Simulation summary

r2SCAN+rVV10 predicts that monoclinic HfTiSe₄ in No. 12 has a formation energy per atom of -1.42 eV per atom.
Experiment gives Ga (Cmcm) a volume of 18.68 Å³/atom (257 K, diffraction). r2SCAN gives cubic Ga in No. 205 a volume of 18.3 Å3/atom.
HSE06 predicts that Sr2AlNbO6 in P4/mmm (+1% uniaxial strain along [001]) has a unit-cell parameter a of 3.910 Å, a length of lattice vector c of 7.869 Å, a mass per unit volume of 5.398 g/cm^3, a ⟨d_NN⟩ of 2.082 Å, a shortest Nb–X distance (X in the first shell) of 1.953 Å and a longest Nb bond length in the first coordination shell of 1.955 Å.
HSE06 predicts that rhombohedral Mg₂AsBiO₆ in No. 146 (on the lattice of Mg2ScBiO6) has a theoretical E_gap of 3.75 eV.
RS-DDH gives C6H14N4O4Se2 in P-1 a theoretical lowest direct bandgap of 4.773 eV.
SG4 gives tetragonal Sr₃Sc₂O₆ in No. 139 a m_e* of 1.30 mₑ.
HSE06 predicts that YHf2Al4 in I4/mmm (+1.6% biaxial strain in the (001) plane) has a DOS near E_F (about ±0.2 eV) of 0.535 states/eV per atom.
PBEsol+DMFT predicts that tetragonal Co₂PtNi in No. 123 (-2.4% biaxial strain in the (001) plane) has a largest persistent d-electron local moment in the paramagnet of 1.132 μ_B, a max. instantaneous d moment of 1.723 μ_B and a quasiparticle mass renormalization of 2.780.
MACE-MPA-0 (machine-learned potential) gives Rh6ZnPt in Cmmm a volume of 14.3 Å3/atom.
HSE06+D3 gives monoclinic C₁₄H₂₄Sn₂ in No. 12 (remark: doubtful) a m_e* of 2.36 mₑ.
rMS-RPBEl gives TiAl2 in I41/amd (+1.5% biaxial strain in the (001) plane) a DOS near E_F (about ±0.4 eV) of 0.439 states/eV per atom.
rev-vdW-DF2 gives Pd5Cu3 in P4/mmm (remark: doubtful: it includes the strain energy of another functional's geometry) a formation energy per atom of -0.07 eV per atom.
PET-MAD-S 1.6 (machine-learned potential) gives PdSn in Pnma (-0.75% uniaxial strain along [100]) an energy difference ΔE with respect to the unstrained lattice of 0.194 meV/atom and a uniaxial normal stress (compression negative) of -0.419 GPa.
PBEsol gives rhombohedral CaY₂ZrO₆ in No. 146 (remark: doubtful) a hole effective mass (harmonic mean over directions) of 2.682 mₑ.
LDA predicts that triclinic C₃H₅NTe₂ in No. 2 has a formation energy per atom of 0.02 eV per atom.
HSE06 predicts that rhombohedral WAl₅ in No. 155 has a formation energy per atom of -0.17 eV per atom.
r2SCAN gives TiSi in P4/mmm (remark: doubtful: the cell is unstable against strain in DFT) a stiffness matrix element C11 of 265.8 GPa, a stiffness matrix element C12 of 47.33 GPa, a stiffness matrix element C13 of 101.1 GPa, a stiffness matrix element C33 of 275.8 GPa and a stiffness matrix element C44 of 89.95 GPa.
PBEsol predicts that MnFeGe in P63/mmc (at 3 GPa) has a DOS near E_F (about ±0.2 eV) of 0.734 states/eV per atom, a near-E_F spin polarization of 2.84 % and a maximum local spin moment of 2.232 μ_B.
SOGGA gives orthorhombic Mo₃Ru₃AgAl in No. 25 (+3% shear strain between [010] and [001]) a DOS near E_F (about ±0.2 eV) of 0.951 states/eV per atom, an energy difference ΔE with respect to the unstrained lattice of 2.253 meV/atom and a shear component of the stress tensor of 1.658 GPa.
SevenNet-l3i5 (machine-learned potential) gives LaMnRuP2 in C2 a K_0 of 89 GPa.
r2SCAN-L predicts that marcasite RhN₂ (-0.8% uniaxial strain along [010]) has a theoretical E_gap of 0.00 eV.
HSE12s gives cubic MnPtCoAl in No. 216 (remark: without LO-TO splitting) a highest optical phonon frequency at Γ of 268 1/cm.
r2SCAN-L predicts that SnGe5Se3TeS2 in Cm has a theoretical E_gap of 0.17 eV.
LDA predicts that K2Te5 in C2/m (remark: doubtful: the gap is so narrow that the bands may be crossed or inverted) has a theoretical lowest direct bandgap of 0.439 eV.